Computed values

h-lithium manganese borate, Pb_Li center, 1 in 6 by BEEF-vdW (remark: not the ground state) → substitution energy 5.15 eV
beta-aluminum titanate, Sb_Ti center, 1 in 6 by DFT-r2SCAN → M_tot per cell 1 Bohr magnetons, highest spin moment of any atom 0.150 Bohr magnetons
LaY4Au5 in P4/mmm, #123, (110) face, 10.0 Å film by DFT-HSE06 (remark: doubtful) → density of states within about 0.2 eV of the Fermi energy 0.740 states/eV per atom
fcc plutonium dihydride, La_Pu center, 1 in 8 by DFT-PBEsol (remark: not the ground state; doubtful) → density of states within about 0.4 eV of the Fermi energy 1.533 states/eV per atom, spin polarization near the Fermi level 82.87 %, M_tot per cell 38.1 Bohr magnetons
Co2PdNi2 in R-3m, #166 by DFT-r2SCAN → lattice parameter a 2.559 angstrom, c-axis lattice parameter 30.81 angstrom, density ρ 9.743 g/cc, nearest-neighbor distance averaged over all atoms 2.472 angstrom, min. internuclear distance 2.450 angstrom
ZrSSe in P63mc, Bi substituting for S, 1 in 8 by rVV10 → substitution energy 3.26 eV
Cs2IrClBr5 in I4mm, (100) surface, 14.7 Å film by DFT (LDA) → net magnetization 0.11 Bohr magnetons per atom
1T-Li2NiO2 by DFT-HSE06 → volume 8.3 Å^3/atom [lab value: Li2NiO2 (Immm): volume = 9.39 Å³/atom (diffraction)]
KMoPO5Cl in P4/nmm, #129, (100) face, 12.9 Å film by rMS-RPBEl → highest spin moment of any atom 0.860 Bohr magnetons
Ti2VC2 in C2/m, neutral V vacancy, 30-atom cell by DFT-r2SCAN (remark: doubtful: the average over energy may be far from the value at the Fermi level itself, and can even change the other way) → density of states within about 0.4 eV of the Fermi energy 0.509 states/eV per atom
CaPtGa2 in Cmcm, #63 by DFT-PBEsol → θ_D from elastic constants 257.8 K
Ga13Pb2As12Sb3 in Cm, #8, far pair by DFT (LDA) → M_tot per cell 0.000 Bohr magnetons, highest spin moment of any atom 0.000 Bohr magnetons
Sr2PtNSb in P4/mmm, #123, V_N⁰ center, 30-atom cell, from the pure elements by DFT-r2SCAN → defect formation energy 2.23 eV
CaScGa in P4/nmm, neutral Ca vacancy, 24-atom cell by DFT-r2SCAN → average nearest-neighbor outward relaxation at the defect site -0.003 angstrom, largest displacement of a host atom 0.140 angstrom
scheelite-type ScVO4 in I41/a, (001) surface, 10.5 Å film by HISS → calculated minimum direct band gap 4.873 eV [lab value: bulk ScVO4 (I41/amd): optical gap = 3.49 eV (77 K, lowest band of the luminescence excitation spectrum)]
Hf3Ti2NbCoSb2 in Amm2 by MACE-MPA-0 (machine-learned potential) → formation energy per atom -0.39 eV/atom
defect chalcopyrite zinc gallium selenide, Bi_Zn center, 1 in 5 by DFT-HSE06 → lattice parameter a 5.774 angstrom, c-axis lattice parameter 10.76 angstrom, mean dopant-site bond length (CN = 4) 2.856 angstrom, change in average atomic volume 4.567 %
A15 Cr3Ir, Ga_Ir center, 1 in 8 by DFT-HSE06 (remark: doubtful: the cells may differ in a second way, such as a distortion that only some of them made, so their differences needn't come from the stated change) → substitution energy -0.32 eV
Hf3S4Se2 in P31m by HSE06+D3 → calculated minimum direct band gap 2.416 eV
corundum-type Ti2O3 in R-3c, Nb substituting for Ti, 1 in 16 by DFT-PBEsol → density of states within about 0.4 eV of the Fermi energy 0.578 states/eV per atom
Nb6MoRu in I4/mmm, #139, Au_Ru center, 1 in 4 by DFT-PBEsol → substitution energy 0.89 eV
Mo3S3SeTe2 in Cm, #8, sheet, 2 layers by rVV10 → calculated energy band gap 0.43 eV
MnNiGe in Pnma, #62, (001) face, 7.0 Å film by DFT-PBEsol → nearest-neighbor distance averaged over all atoms 2.376 angstrom, distance between the top and bottom atomic planes of the slab 5.740 angstrom, min. internuclear distance 2.298 angstrom
Cd2Hg3S2Te3 in R3m, #160 by DFT-r2SCAN → formation energy per atom -0.37 eV/atom